Calculated properties

| formula | space group | system | theory | remark | result | expt. |
|---|---|---|---|---|---|---|
| BaSiO$_{2}$S | #123 | pressure: 10 GPa | HSE03 | - | calculated band gap 0.00 eV | - |
| LiZrNbAg | #25 | (100) biaxial strain, ε = +1% | PBEsol+D3(BJ)-ATM | - | DOS near E$_{F}$ (about ±0.2 eV) 0.880 states/eV per atom; half-trace of the in-plane stress tensor (compression negative) 1.838 GPa | - |
| ordered W$_{0.5}$Mo$_{0.5}$O$_{3}$ | #99 | uniaxial strain ε = +1.6% along [100] | MACE-MPA-0 (machine-learned potential) | - | average volume per atom 14.6 Å3/atom | - |
| ordered W$_{0.5}$Mo$_{0.5}$S$_{0.5}$Te$_{1.5}$ | #156 | - | DFT-LDA | doubtful | electron effective mass 0.58 mₑ | - |
| ordered Hf$_{0.5}$Ti$_{0.5}$S$_{2}$ | #10 | - | PBE+D3(BJ) | - | shortest S nearest-neighbour distance 2.433 Å; maximum distance from S to its first-shell neighbors 2.515 Å | - |
| Au4O3S3 | C2 | +3% biaxial strain in the (001) plane, other dimensions held | DFT-LDA | - | strain energy 14.02 meV per atom; half-trace of the in-plane stress tensor (compression negative) 4.580 GPa | - |
| CuIn | #221 | - | DFT (PBE) | - | DOS near E$_{F}$ (about ±0.2 eV) 0.401 states/eV per atom | - |
| Zn$_{2}$RuPt | #123 | pressure: 2 GPa | DFT-LDA | - | DOS near E$_{F}$ (about ±0.2 eV) 0.844 states/eV per atom | - |
| monoclinic Cr$_{3}$Se$_{4}$ | - | - | HSE06 hybrid DFT | - | largest atomic spin magnetic moment 3.463 Bohr magnetons | ordered moment = 3 μB (for Cr, 4.2 K, Cr II site) |
| Ti2SnO6 | C222 | - | SevenNet-l3i5 (machine-learned potential) | - | average volume per atom 21.6 Å3/atom | - |
| Ti$_{3}$Mn$_{2}$Al$_{2}$B$_{3}$ | #166 | - | DFT (PBE) | - | heat of formation -0.31 eV per atom | - |
| TiVGe$_{2}$Si$_{2}$ | #5 | - | rSCAN | - | DOS near E$_{F}$ (about ±0.2 eV) 0.344 states/eV per atom | - |
| AgIn2Sn2 | I4mm | -0.75% biaxial strain in the (001) plane | SevenNet-0 (machine-learned potential) | - | strain energy 0.156 meV per atom; half-trace of the in-plane stress tensor (compression negative) -0.132 GPa | - |
| RhAuSn2 | P-3m1 | - | DFT (PBE) | - | Debye temperature (elastic) 214.9 K | - |
| ordered Hf$_{0.5}$Zr$_{0.25}$Ti$_{0.25}$O$_{2}$ | #111 | - | MACE-MPA-0 (machine-learned potential) | - | average volume per atom 11.0 Å3/atom | - |
| PHF$_{2}$ | #19 | (001) biaxial strain, ε = +1% | rev-vdW-DF2 | doubtful | directional harmonic mean hole mass ⟨1/m$_{h}$*⟩⁻¹ 1.666 mₑ | - |
| HfTiO4 | Pmma | Pmma order with 0% unlike pairs | DFT (PBEsol) | - | relative energy vs. Pmn21 ordering -4.339 meV per atom | - |
| Mo$_{6}$GaSb | #200 | - | DFT (PBE) | - | DOS near E$_{F}$ (about ±0.2 eV) 0.514 states/eV per atom | - |
| Hf3TiN4 | Cmmm | - | r2SCAN+D3(BJ)-ATM | - | average volume per atom 11.1 Å3/atom | - |
| Pb$_{2}$SbNbO$_{6}$ | #38 | (001) biaxial strain, ε = +2.4% | DFT (PBEsol) | - | average volume per atom 15.7 Å3/atom | - |
| NbSi7C4Ge4 | P3m1 | - | PET-OMAD-S (machine-learned potential) | - | frequency of the lowest Γ-point optical mode (negative values denote imaginary frequencies) -63.22 cm⁻¹ | - |
| LiLa$_{2}$RuO$_{6}$ | #14 | - | TPSS | - | total magnetic moment per atom 0.30 μB per atom | - |
| K$_{2}$LuAgI$_{6}$ | #225 | - | PBE0@PBE | - | calculated lowest direct band-gap energy E$_{dir}$ 4.019 eV | - |
| CrFeZnAl | #99 | - | DFT (PBE) | - | heat of formation 0.04 eV per atom | - |
| PbSnS$_{2}$ | #99 | lattice fixed to that of CdSnS$_{2}$ | rev-vdW-DF2 | - | calculated band gap 0.00 eV | unstrained PbSnS2 (Pnma): optical gap = 1.05 eV |
| ordered HfSe$_{0.75}$S$_{1.25}$ | - | two-dimensional structure, under an in-plane biaxial strain of +2.4% | RPBE | - | calculated band gap 1.05 eV | - |
| NaCu$_{7}$O$_{4}$ | #12 | - | PBE+D3(BJ) | - | electron effective mass 1.70 mₑ | - |
| SrBaDySbO$_{6}$ | #216 | - | SevenNet-0 (machine-learned potential) | - | heat of formation -2.71 eV per atom | - |
| SrCoOTe | #63 | - | r2SCAN meta-GGA | - | DOS near E$_{F}$ (about ±0.2 eV) 0.398 states/eV per atom; largest atomic spin magnetic moment 0.629 Bohr magnetons | - |
| hcp Ag | - | relaxed from hcp | SCAN | - | average volume per atom 17.1 Å3/atom | volume = 17.81 Å³/atom (diffraction) |
| ordered Ge$_{0.5}$Si$_{0.5}$O$_{2}$ | #31 | - | DFT (PBEsol) | - | lattice parameter a 2.781 Å; unit-cell edge length b 8.651 Å; unit cell dimension c 4.302 Å; crystallographic density D$_{x}$ 5.285 g/cm^3; mean nearest-neighbor separation 1.813 Å; shortest Si nearest-neighbour distance 1.790 Å | - |
| WSSe | #160 | (0001) biaxial strain, ε = +0.75% | GFN1-xTB (tight binding) | - | average volume per atom 17.7 Å3/atom | - |